Simulation summary

| formula | symmetry | case | expt. | theory | remark | volume per atom [Å³/atom] |
|---|---|---|---|---|---|---|
| α-Sn | Fd-3m | -1.5% biaxial strain in the (001) plane | unstrained Sn (Fd-3m): volume = 34.19 Å³/atom (diffraction) | GFN1-xTB (tight binding) | - | 34.1 |
| TiTaO4 | Pnc2 | - | - | PET-OMat-S (machine-learned potential) | - | 11.4 |
| tetragonal calcium titanium oxide | - | +2% (001) biaxial strain | unstrained CaTiO3 (I4/mcm): volume = 11.76 Å³/atom (298 K, diffraction) | PBE | - | 11.8 |
| Al2GaN4Y | P-42m | - | - | PBEsol | - | 12.4 |
| Ga3InS2Se2 | P3m1 | - | - | r2SCAN+D4 | - | 24.4 |
| Co3NTl | Pm-3m | in the ferromagnetic phase | - | r²SCAN | - | 11.6 |
| Ga2Al2P3As | Cm | +1% uniaxial strain along [001] | - | GFN1-xTB (tight binding) | - | 22.1 |
| MoSi2Ta | R-3m | - | - | PBE | - | 16.4 |
| BGaNP | P3m1 | - | - | LDA | - | 12.9 |
| rock-salt TiN | Fm-3m | +0.75% uniaxial strain along [110] | unstrained TiN (Fm-3m): volume = 9.49 Å³/atom (diffraction) | PET-OMAD-S (machine-learned potential) | - | 9.3 |
| HfMn6Sn6 | P6/mmm | [0001] axis strained uniaxially by -0.75% | - | PBEsol | - | 16.5 |
| GaInNAs | R3m | at 4 GPa | - | rVV10 | - | 18.0 |
| S3Se2Zn5 | R3m | under an applied pressure of 1 GPa | - | PBEsol+D3(BJ) | - | 19.6 |
| F2LiRb | C2/c | [100] axis strained uniaxially by +2% | unstrained F2LiRb (C2/c): volume = 15.92 Å³/atom (diffraction) | PBEsol | - | 15.7 |
| bismuth(III) sulfide | R-3m | +0.75% (0001) biaxial strain | unstrained Bi2S3 (Pnma): volume = 24.91 Å³/atom (diffraction) | optB88-vdW | - | 27.1 |
| CoAsO3 | R3c | +3% biaxial strain in the (0001) plane | - | PBEsol | - | 10.7 |
| RbGeVO4 | Pna21 | - | - | PBE+U | - | 18.1 |
| 3C-silicon carbide | - | [110] axis strained uniaxially by +3% | unstrained SiC (F-43m): volume = 10.35 Å³/atom (diffraction) | PBEsol | - | 10.6 |
| GaInN2 | P-4m2 | -2% (001) biaxial strain | - | PBEsol | - | 13.1 |
| gamma-bismuth pyrostannate | - | - | - | r2SCAN+D3(BJ)-ATM | - | 13.5 |
| yttrium orthoaluminate | I4/mcm | - | YAlO3 (P63/mmc): volume = 12.34 Å³/atom (diffraction) | SevenNet-l3i5 (machine-learned potential) | - | 10.3 |
| boron arsenide | P6_3/mmc | - | BAs (F-43m): volume = 13.63 Å³/atom (diffraction) | LDA | - | 17.5 |
| B2In3N6Sc | Cm | - | - | PBEsol | - | 11.6 |
| O6Si2Sn | C2 | - | - | PBEsol | - | 14.2 |
| BN2Sb | P3m1 | - | - | rev-vdW-DF2 | - | 13.0 |
| NiTa2 | Fm-3m | - | NiTa2 (I4/mcm): volume = 15.55 Å³/atom (diffraction) | PBEsol | - | 17.0 |
| MnGe3Se3Te | P4/mmm | - | - | MACE-MPA-0 (machine-learned potential) | not the ground state | 23.0 |
| zinc tin nitride | Ima2 | - | - | PET-OMAD-S (machine-learned potential) | - | 13.5 |
| fcc copper | - | [111] axis strained uniaxially by +3% | unstrained Cu (Fm-3m): volume = 11.79 Å³/atom (293 K, diffraction) | EAM (force field) | - | 12.0 |
| AgLaO3 | Pm-3m | - | - | PBEsol | - | 13.1 |
| B20 CoSi | P213 | - | - | r²SCAN | - | 10.5 |
| TiVC2 | Imma | - | - | PBE | - | 9.6 |